Computed values

LDA gives Ni<sub>3</sub>Sn<sub>4</sub> in No. 12 (-1% biaxial strain parallel to (100)) a cell volume per atom of 16.9 Å³/atom. In experiments on unstrained Ni3Sn4 (C2/m), the volume is 17.86 Å³/atom (diffraction). PBE+D3(BJ) gives In8Se7S in P3m1 a cell volume per atom of 28.9 Å³/atom. PBE gives rutile SnO<sub>2</sub> (+2.4% (110) biaxial strain, out-of-plane dimension fixed) an average in-plane stress (tensile positive) of 9.203 GPa. PBE predicts that ScCo3P2 in P6/mmm has an E<sub>form</sub> of -0.77 eV/atom.